fergusonite YNbO4 (space group C2/c) was studied in PBEsol, where its calculated energy band gap equals 3.57 eV. As measured, YNbO4 (C2/c) has a band gap of 4.4 eV (transmittance).
elpasolite Cs2NaYF6 (space group Fm-3m) was studied in PBE, where its calculated energy band gap equals 6.92 eV.
cubic cesium lead bromide (space group Pm-3m, #221) was studied in GW (G0W0 from PBE), where its calculated energy band gap equals 2.58 eV.
ordered RuGe0.5Si0.5 (space group P2_1, #4) was studied in mBJ, where its calculated energy band gap equals 0.17 eV. Experiment gives RuGe0.5Si0.5 (alloy, P213) a band gap of 0.2 eV (electrical transport).
Within HSEsol, a two-dimensional crystal of SnBrI (on the lattice of PbBrI) is found to have a calculated energy band gap of 2.75 eV.
ZrPt3Se8 (space group P2/m, #10) (-0.8% biaxial strain in the (001) plane) was studied in PBE+D3(BJ), where its calculated energy band gap equals 0.00 eV.
Within HSE03, AgFeO2 (silver ferrite) (space group Cmcm, #63) (+2% uniaxial strain along [100]) is found to have a calculated energy band gap of 2.14 eV. Experiment gives unstrained AgFeO2 (3-layer polytype, R-3m) an optical gap of 1.82 eV (powder, diffuse reflectance).
Y2FeCo3B4 (space group C222, #21) (+2.4% uniaxial strain along [001]) was studied in vdW-DF, where its calculated energy band gap equals 0.00 eV.
Within PBE, K4AgAuSbAs (space group Cm) is found to have a calculated energy band gap of 1.09 eV.
RuCu (space group C2/m, #12) (on the lattice of NiCu) was studied in PBEsol, where its calculated energy band gap equals 0.00 eV.
A sheet of GaS (+1.2% biaxial strain in its plane) was studied in r2SCAN, where its calculated energy band gap equals 2.70 eV.
Within revTPSS, Ta2Rh (space group I4/mcm, #140) (on the lattice of Zr2Rh) is found to have a calculated energy band gap of 0.00 eV.